* Mo4GaGeC2 (P-6m2), (11-20) surface, 6.2 Å film: PBEsol surface energy 2.46 J/m²
* tetragonal CaPt<sub>2</sub>ZnSi (P4/nmm, no. 129), neutral V<sub>Pt</sub> (5-fold site), 30-atom supercell, elemental reference states: GAM (remark: doubtful: it includes the strain energy of another functional's geometry) E<sub>f</sub> 1.91 eV
* La2Sb (P4/nmm), (101) surface, 16.4 Å film: r²SCAN computed electronic band gap 0.00 eV; vs expt.: bulk La2Sb (I4/mmm): band gap 0 eV (a metal, no gap)
* Li3Hg2In3Se6S2 (P1): PBEsol cell volume per atom 25.6 Å3/atom
* MgScZr<sub>2</sub>, film, in (110) orientation,, thickness ≈ 9 Å, Cd substituted for the outermost Mg: HSE06 DOS within ~0.2 eV of E<sub>F</sub> 1.021 states/eV per atom
* YSc2GaN (P4/mmm), neutral Y-on-Sc antisite, 30-atom cell, from the pure elements: PBEsol E<sub>f</sub> 0.40 eV
* Rb2ZnAsH (P21/m), neutral Rb vacancy (17-fold site), 30-atom cell: HSE06 (remark: doubtful: a hybrid seldom loses a moment, so this one has probably kept a false state from its start) computed largest spacing between adjacent energy levels near the Fermi level 1.999 eV, computed E<sub>LUMO</sub> − E<sub>HOMO</sub> 0.000 eV, total spin magnetic moment of the cell 0.010 μ_B, largest atomic spin magnetic moment 0.102 μ_B
* trigonal PtCuAl<sub>3</sub> (P3m1, no. 156), (11-20) surface, slab thickness = 8.4 Å: PBEsol surface energy 1.37 J/m²